Calculated properties

1. LiAg2PS4 [No. 121]: PET-OMat-S (machine-learned potential) elastic modulus C44 21.34 GPa, Voigt-Reuss-Hill Poisson ratio ν_VRH 0.350, longitudinal sound velocity v_l (polycrystalline) 4.122 km s⁻¹, transverse elastic wave velocity in the polycrystal 1.979 km s⁻¹, θ_D from elastic constants 237.8 K
2. ordered Ga0.5Al0.5N [No. 156]: DFT-LDA atomic volume 10.7 Å³ per atom
3. Ge2SiC [P3m1], at 1.5 GPa: rev-vdW-DF2 lattice parameter a 3.011 Å, lattice constant c 8.219 Å, mass density 4.771 g cm⁻³, mean nearest-neighbour (NN) spacing 2.056 Å, smallest first-neighbour distance of carbon 1.844 Å, distance from carbon to the furthest atom in its first coordination sphere 2.030 Å
4. ordered W0.75Mo0.25C [No. 38], +0.75% axial strain in the [100] direction: GGA-PBE DOS within ~0.2 eV of E_F 0.169 states/eV per atom, elastic strain energy 0.906 meV/atom, σ (uniaxial, tension positive) 4.388 GPa
5. Hg2Zn3S4Se [No. 44]: GGA-PBE harmonic average of the effective mass of holes over crystal directions 0.161 m0
6. ordered Si0.5Ge0.5 [No. 166], ε_biax = +2% in the (0001) plane, all other strains zero: Tersoff (force field) elastic strain energy 11.13 meV/atom, mean in-plane stress σ_∥ (positive = tensile) 4.014 GPa
7. TaWMoAsP2 [No. 8]: DFT-LDA lattice parameter a 6.493 Å, unit cell dimension b 6.489 Å, lattice constant c 8.646 Å, mass density 11.09 g cm⁻³, mean nearest-neighbour (NN) spacing 2.465 Å, lattice angle β of the conventional cell 100.8 deg
8. InFeO3 [R32], +3% uniaxial strain along [0001]: GGA-PBE largest local spin magnetic moment μ_spin 3.814 μ_B, elastic strain energy 5.107 meV/atom, σ (uniaxial, tension positive) 4.897 GPa
9. CaHfNi2C2 [No. 115], ε_biax = -1% in the (001) plane: r2SCAN meta-GGA DOS within ~0.2 eV of E_F 0.397 states/eV per atom
10. LaAsP2 [No. 12], ε_biax = +3% in the (010) plane, all other strains zero: GGA-PBE DOS within ~0.2 eV of E_F 0.473 states/eV per atom, elastic strain energy 19.40 meV/atom, mean in-plane stress σ_∥ (positive = tensile) 4.306 GPa
11. K2SrC2O6 [No. 166]: GGA-PBEsol (remark: without LO-TO splitting) ω_max(Γ) 1415 cm^-1
12. InBN2 [No. 187]: rev-vdW-DF2 mass density 4.184 g cm⁻³, mean nearest-neighbour (NN) spacing 1.869 Å, lattice parameter a 3.238 Å, lattice constant c 6.717 Å, ⟨d⟩ from the In site to its 3 NNs 1.869 Å
13. NiVAsO6 [No. 9]: SevenNet-l3i5 (machine-learned potential) atomic volume 13.5 Å³ per atom
14. MoCoNiSi3 [No. 160], ε_biax = +1.6% in the (0001) plane, all other strains zero: GGA-PBE DOS within ~0.2 eV of E_F 0.720 states/eV per atom
15. Ni6TaGeSi [No. 174]: MACE-MPA-0 (machine-learned potential) elastic modulus C44 49.39 GPa
16. ordered Ge0.125Si0.875 [No. 215], -2% axial strain in the [111] direction: GFN1-xTB (tight binding) (remark: doubtful: the gap is so narrow that the bands may be crossed or inverted) calculated lowest direct band-gap energy E_dir 0.123 eV
17. NaInBr4 [P3m1]: LDA+SOC E_f -1.06 eV atom⁻¹
18. CsSrBr3 [Pnma], +2% biaxial strain in the (001) plane: GGA-PBE lattice parameter a 8.723 Å, unit cell dimension b 12.15 Å, lattice constant c 8.122 Å, mass density 3.550 g cm⁻³, mean nearest-neighbour (NN) spacing 3.203 Å, smallest first-neighbour distance of cesium 3.734 Å
19. ordered Sn0.25Ge0.75Te [No. 6], ε_biax = +1% in the (001) plane: rev-vdW-DF2 calculated E_gap 0.24 eV
20. WMoN2 [Cc]: GGA-PBEsol DOS within ~0.4 eV of E_F 0.388 states/eV per atom
21. SrCa3Zn2N4 [No. 38]: DFT-LDA (remark: doubtful) harmonic average of the effective mass of holes over crystal directions 0.760 m0
22. Pd2PBr [P-6m2]: GGA-PBE (remark: doubtful) DOS within ~0.4 eV of E_F 0.694 states/eV per atom
23. wurtzite InP, ε_biax = -2% in the (0001) plane: HSE03 calculated lowest direct band-gap energy E_dir 1.405 eV; vs experiment: InP (P63mc): band gap 1.42 eV (nanostructure, 300 K, photoluminescence)
24. 413 MAX phase Ti4AlN3, ε_biax = +0.8% in the (0001) plane: GGA-PBEsol elastic strain energy 1.943 meV/atom, mean in-plane stress σ_∥ (positive = tensile) 3.719 GPa